1. GaS (gallium sulfide) (R-3m), +2.4% biaxial strain in the (0001) plane, other dimensions held: DFT (LDA) wavenumber of the lowest-lying optical phonon at the Brillouin zone centre (negative if imaginary) 72.42 cm^-1
2. ordered Zr<sub>0.5</sub>Ti<sub>0.5</sub>O<sub>2</sub> (Cmmm), +1.5% uniaxial strain along [001]: rigid-ion Morse (force field) (remark: without LO-TO splitting) maximum zone-center phonon frequency (no LO-TO splitting) 906 cm^-1 [experiment: unstrained Zr0.5Ti0.5O2 (zirconium titanate, Zr/Ti disordered, Pbcn): highest zone-centre phonon = 790 cm⁻¹ (powder, Raman spectroscopy)]
3. In2SeS (R3m): r²SCAN+D3(BJ) (remark: doubtful: it includes the strain energy of another functional's geometry) ΔE<sub>f</sub> -0.71 eV per atom
4. ordered AlAs<sub>0.75</sub>Sb<sub>0.25</sub> (Amm2): DFT-PBE mass per unit volume 3.752 g cm⁻³, mean NN distance 2.510 Å, lattice parameter along the a axis 4.144 Å, unit cell dimension b 8.289 Å, c-axis lattice parameter 11.71 Å, mean distance between the aluminum site and the 4 closest atoms 2.538 Å
5. Mg3Cd3S5Se (P3m1): SevenNet-l3i5 (machine-learned potential) K<sub>0</sub> 52 GPa
6. ordered SrZr<sub>0.5</sub>Ti<sub>0.5</sub>O<sub>3</sub> (P4/mmm): rigid-ion Morse (force field) (remark: without LO-TO splitting) maximum zone-center phonon frequency (no LO-TO splitting) 942 cm^-1
7. Al<sub>7</sub>Ge<sub>2</sub>Si<sub>7</sub> (P3m1): DFT (LDA) (remark: doubtful: it includes the strain energy of another functional's geometry) ΔE<sub>f</sub> 0.28 eV per atom
8. ordered In<sub>0.25</sub>Sc<sub>0.5</sub>Al<sub>0.25</sub>N (P-4m2), -0.75% biaxial strain in the (001) plane: DFT-PBEsol wavenumber of the lowest-lying optical phonon at the Brillouin zone centre (negative if imaginary) 98.48 cm^-1, ⟨ε<sub>∞</sub>⟩ 6.474, mean long-wavelength refractive index 2.544
9. TaAs (tantalum arsenide) (I4<sub>1</sub>md), +1.5% biaxial strain in the (110) plane: DFT (r2SCAN) E<sub>strained</sub> − E<sub>unstrained</sub> 9.897 meV atom⁻¹, mean in-plane stress σ<sub>∥</sub> (positive = tensile) 5.857 GPa
10. rhombohedral LiNbO<sub>3</sub> (R3c): MACE-MPA-0 (machine-learned potential) average volume per atom 11.2 Å³ per atom [experiment: volume = 10.62 Å³/atom (diffraction)]
11. Y<sub>2</sub>Sc<sub>3</sub>In<sub>2</sub>N<sub>7</sub> (yttrium scandium indium nitride) (R3m), -1% biaxial strain in the (0001) plane: PET-OMat-S+D3(BJ) (machine-learned potential) average volume per atom 12.3 Å³ per atom
12. SnSiO4 (P2), +0.75% uniaxial strain along [010]: DFT-PBE (remark: doubtful) harmonic average of the effective mass of holes over crystal directions 5.611 m_0
13. ordered In<sub>0.2</sub>Ga<sub>0.2</sub>Al<sub>0.6</sub>N (R3m): DFT-PBE harmonic average of the effective mass of holes over crystal directions 0.680 m_0
14. ordered TaAs<sub>0.5</sub>P<sub>0.5</sub> (Imm2), -1% biaxial strain in the (001) plane: MACE-MPA-0 (machine-learned potential) average volume per atom 16.3 Å³ per atom
15. fcc Ag: DFT (r2SCAN) K<sub>0</sub> 103 GPa [experiment: bulk modulus = 103 GPa (fcc, polycrystal)]
16. CsAuSe (cesium gold selenide) (Cmcm), +0.75% biaxial strain in the (001) plane: DFT (r2SCAN) average volume per atom 37.2 Å³ per atom [experiment: unstrained CsAuSe (Cmcm): volume = 35.34 Å³/atom (diffraction)]
17. intermetallic RuCo<sub>5</sub>Ni (Cm): vdW-DF-cx density of states N(E) averaged over approximately E<sub>F</sub> ± 0.2 eV 1.486 states/eV per atom, spin polarisation near the Fermi level -35.84 %, maximum atom-resolved spin moment 1.675 μB
18. NaSb (sodium antimonide) (P2<sub>1</sub>/c): DFT-PBEsol ΔE<sub>f</sub> -0.31 eV per atom [experiment: formation enthalpy = -15.8 kcal/mol, or -0.343 eV/atom (monoclinic, 298 K)]
19. ordered Sn<sub>0.25</sub>Ge<sub>0.75</sub> (P-4m2): PET-OMAD-S (machine-learned potential) (remark: without LO-TO splitting) maximum zone-center phonon frequency (no LO-TO splitting) 255 cm^-1
20. Sr3HfSnO7 (I4mm): revPBE harmonic average of the effective mass of holes over crystal directions 1.387 m_0
21. AgNaO (silver sodium oxide) (P4/mmm): SevenNet-0 (machine-learned potential) arithmetic mean of the Voigt and Reuss shear moduli 26.50 GPa, VRH Young's modulus 67.78 GPa, ω<sub>max</sub>(Γ) of the simulation cell 527.2 cm^-1, Hill-averaged Poisson ratio 0.279, polycrystalline longitudinal elastic wave velocity v<sub>l</sub> 4.156 km s⁻¹, aggregate shear-wave velocity V<sub>S</sub> 2.302 km s⁻¹
22. Mn6Co2CN (P4/mmm), on the lattice of Mn6Hg2CN: revPBE density of states N(E) averaged over approximately E<sub>F</sub> ± 0.2 eV 0.893 states/eV per atom, spin polarisation near the Fermi level -11.55 %, maximum atom-resolved spin moment 3.245 μB
23. V<sub>2</sub>CoNiSi<sub>8</sub> (vanadium cobalt nickel silicide) (R3m), -1% biaxial strain in the (0001) plane: rev-vdW-DF2 density of states N(E) averaged over approximately E<sub>F</sub> ± 0.4 eV 0.436 states/eV per atom, E<sub>strained</sub> − E<sub>unstrained</sub> 2.613 meV atom⁻¹, mean in-plane stress σ<sub>∥</sub> (positive = tensile) -3.161 GPa
24. In<sub>5</sub>ScN<sub>6</sub> (indium scandium nitride) (Pmm2), on the lattice of In5AlN6: MACE-MPA-0 (machine-learned potential) wavenumber of the lowest-lying optical phonon at the Brillouin zone centre (negative if imaginary) 54.35 cm^-1
25. intermetallic MgW<sub>2</sub> (Fd-3m): PET-OMAD-S (machine-learned potential) (remark: without LO-TO splitting) maximum zone-center phonon frequency (no LO-TO splitting) 251 cm^-1
26. Er<sub>2</sub>Ni<sub>2</sub>AlGe<sub>4</sub> (erbium nickel aluminum germanide) (Cmce): DFT-PBE ΔE<sub>f</sub> -0.54 eV per atom
27. cassiterite (SnO<sub>2</sub>), +3% biaxial strain in the (001) plane, other dimensions held: RPBE (remark: doubtful: the gap is so narrow that the bands may be crossed or inverted) computed direct gap E<sub>g</sub>,dir 0.130 eV [experiment: unstrained SnO2 (P42/mnm): band gap = 3.6 eV (bulk)]
28. YScInN3 (I4mm): DFT (r2SCAN) (remark: doubtful) average electron effective mass 0.34 m_0
29. Sn3GeO8 (P2/m): PBE+D3 average electron effective mass 0.28 m_0
30. IrPd<sub>2</sub>Ni<sub>5</sub>Si<sub>8</sub> (iridium palladium nickel silicide) (Pm), +1.5% uniaxial strain along [100], other dimensions held: DFT-PBE density of states N(E) averaged over approximately E<sub>F</sub> ± 0.4 eV 0.310 states/eV per atom, E<sub>strained</sub> − E<sub>unstrained</sub> 2.462 meV atom⁻¹, σ<sub>uniaxial</sub> (tensile > 0) 3.897 GPa
31. intermetallic CaRh<sub>2</sub> (Fd-3m), at 5 GPa: DFT-PBE lattice parameter along the a axis 7.471 Å, mass per unit volume 7.834 g cm⁻³, mean NN distance 2.793 Å, min. Rh–1NN distance 2.641 Å, maximum distance from Rh to its first-shell neighbors 2.641 Å, volume change -3.625 % [experiment: CaRh2 (Fd-3m) at ambient pressure: a = 7.525 Å (experimental value quoted from Wood and Compton)]
32. intermetallic AuCu<sub>3</sub>In<sub>4</sub> (P2/m): DFT-PBEsol mass per unit volume 9.162 g cm⁻³, mean NN distance 2.598 Å, c-axis lattice parameter 7.379 Å, cell angle beta (conventional cell) 90.25 deg, mean distance between the indium site and the 6 closest atoms 2.727 Å